Computed values

C (Fd-3m), -0.5% biaxial strain in the (001) plane by PBE -> density 3.528 g cm⁻³, mean nearest-neighbor separation 1.543 angstrom, minimum distance from C to its nearest neighbors 1.543 angstrom, largest C–ligand distance in the first coordination shell 1.543 angstrom, (001) out-of-plane strain 0.120 % [experimental value: unstrained C (diamond, Fd-3m): density 3.51 g/cm³ (type IIa)]
Cs2GeCl6 (Fm-3m), -0.75% biaxial strain in the (001) plane by PBEsol -> density 3.471 g cm⁻³, mean nearest-neighbor separation 2.595 angstrom, minimum distance from Cs to its nearest neighbors 3.590 angstrom, largest Cs–ligand distance in the first coordination shell 3.615 angstrom, (001) out-of-plane strain 0.711 % [experimental value: unstrained Cs2GeCl6 ((NH4)2PtCl6 type, Fm-3m): density 3.45 g/cm³ (single crystal)]
CrTeO6 (P4mm) by PBEsol -> density 4.441 g cm⁻³, mean nearest-neighbor separation 1.765 angstrom, a 5.167 angstrom, cell length c 3.860 angstrom, ⟨d⟩ from the Te site to its 5 NNs 1.905 angstrom
TiPbCSn (P3m1) by PBEsol -> density 7.836 g cm⁻³, mean nearest-neighbor separation 2.394 angstrom, a 3.414 angstrom, cell length c 16.20 angstrom, ⟨d⟩ from the Ti site to its 4 NNs 2.948 angstrom
cubic perovskite SrHfO3 by PBEsol -> density 7.591 g cm⁻³, mean nearest-neighbor separation 2.218 angstrom, a 4.096 angstrom, ⟨d⟩ from the Hf site to its 6 NNs 2.048 angstrom [experimental value: a = 4.08 Å (E2_1 (perovskite type), listed as cubic, diffraction); SrHfO3 (orthorhombic perovskite, Pnma): density 7.6 g/cm³]
α-Sn (Fd-3m) by PBEsol -> density 5.645 g cm⁻³, mean nearest-neighbor separation 2.831 angstrom, a 6.537 angstrom, ⟨d⟩ from the Sn site to its 4 NNs 2.831 angstrom [experimental value: density 5.75 g/cm³ (gray tin), a = 6.46 Å (gray tin, diamond, 298 K)]
CdAl2CGe (P3m1) by PBE -> density 4.437 g cm⁻³, a 3.312 angstrom
cubic LaTiO3 by PBEsol -> density 6.563 g cm⁻³, mean nearest-neighbor separation 2.113 angstrom, a 3.902 angstrom, ⟨d⟩ from the Ti site to its 6 NNs 1.951 angstrom [experimental value: a = 3.92 Å (diffraction)]
cadmium manganese telluride (CdMnTe2) (P3m1) by PBE (remark: not the ground state) -> density 5.191 g cm⁻³, mean nearest-neighbor separation 2.767 angstrom, a 4.581 angstrom, cell length c 7.439 angstrom, ⟨d⟩ from the Mn site to its 4 NNs 2.757 angstrom
NbZr2CN2 (Immm) by PBE -> density 7.331 g cm⁻³, mean nearest-neighbor separation 2.263 angstrom, a 3.243 angstrom, b-axis length 4.527 angstrom, cell length c 9.733 angstrom, ⟨d⟩ from the Nb site to its 6 NNs 2.278 angstrom
Sc2InB2N5 (R-3m) by PBEsol -> density 5.354 g cm⁻³, mean nearest-neighbor separation 2.060 angstrom, a 2.976 angstrom, cell length c 35.95 angstrom, ⟨d⟩ from the B site to its 6 NNs 1.975 angstrom
zinc selenide (ZnSe) by PBEsol -> density 5.341 g cm⁻³, mean nearest-neighbor separation 2.443 angstrom, a 5.641 angstrom, ⟨d⟩ from the Zn site to its 4 NNs 2.443 angstrom [experimental value: density 5.26 g/cm³ (cubic), a = 5.669 Å (cubic)]
copper selenide (CuSe) (Fm-3m) by r²SCAN+D3(BJ) -> density 7.275 g cm⁻³, mean nearest-neighbor separation 2.534 angstrom, a 5.067 angstrom, shortest Cu nearest-neighbor distance 2.534 angstrom [experimental value: CuSe (P63/mmc): density 5.99 g/cm³ (298 K)]
Zn3CdSnSiO8 (R3m) by PBEsol -> density 6.188 g cm⁻³, mean nearest-neighbor separation 1.893 angstrom, a 6.069 angstrom, cell length c 14.72 angstrom, ⟨d⟩ from the Zn site to its 6 NNs 2.137 angstrom
Pb2HfTiO6 (Pmm2) by PBEsol -> density 9.138 g cm⁻³, mean nearest-neighbor separation 2.039 angstrom, a 4.019 angstrom, b-axis length 7.937 angstrom, cell length c 4.197 angstrom, ⟨d⟩ from the Hf site to its 6 NNs 2.073 angstrom
Al7GaP4As4 (Pmm2) by PBE -> density 3.194 g cm⁻³, mean nearest-neighbor separation 2.417 angstrom, a 7.944 angstrom, b-axis length 7.945 angstrom, cell length c 5.619 angstrom, ⟨d⟩ from the Al site to its 4 NNs 2.432 angstrom